DFT results

formula & space group & case & theory & remark & result & experimental value \\
\hline
inverse perovskite Ba$_{3}$PbO & - & - & PBEsol & without LO-TO splitting & highest-frequency Γ mode without LO–TO splitting 160 cm^-1 & - \\
Cs$_{2}$KRbAu$_{2}$P$_{2}$ & Pm & under an applied pressure of 2 GPa & HSE06 & - & computed direct gap E$_{g}$,dir 1.378 eV & - \\
BaLa & P-6m2 & - & HSEsol & - & single-crystal elastic constant C33 33.79 GPa; single-crystal elastic constant C44 6.07 GPa; ν$_{H}$ 0.319; isotropic aggregate V$_{P}$ 2.219 km s⁻¹; v$_{t}$ (polycrystal) 1.144 km s⁻¹; elastic-constant Debye temperature T$_{D}$ 106.5 K & - \\
Ti$_{4}$GeSi$_{7}$ & P4mm & lattice fixed to that of W$_{4}$GeSi$_{7}$ & r2SCAN+SOC & - & density of states N(E) averaged over approximately E$_{F}$ ± 0.4 eV 0.789 states/eV per atom & - \\
Tl$_{3}$SbS$_{3}$ & Cm & - & r2SCAN+SOC & doubtful: it includes the strain energy of another functional's geometry & heat of formation -0.05 eV per atom & - \\
zinc-blende CdS & F-43m & +0.8% uniaxial strain along [111] & LDA & without LO-TO splitting & highest-frequency Γ mode without LO–TO splitting 245 cm^-1 & CdS (F-43m): highest zone-centre phonon = 246 cm⁻¹ (film, 4.1 nm, 100 K, in situ resonant Raman) \\
Nb$_{2}$WMo & P4/mmm & - & mBEEF & - & density of states N(E) averaged over approximately E$_{F}$ ± 0.2 eV 0.568 states/eV per atom; average Fermi velocity 7.778 10⁵ m/s & - \\
GeSc$_{2}$STe$_{3}$ & R3m & ε$_{biax}$ = -0.5% in the (0001) plane & r2SCAN+rVV10 & - & lowest zone-center optical phonon frequency (negative if imaginary) 35.58 cm^-1 & - \\